Calculated properties

Ca2SbCl (space group R-3m) was studied in HSE, where its calculated least direct gap equals 1.43 eV. Within HSE, vacancy-ordered double perovskite Cs2SnCl6 is found to have a calculated least direct gap of 3.94 eV. In experiments on it, the optical gap is 4.66 eV (diffuse reflectance).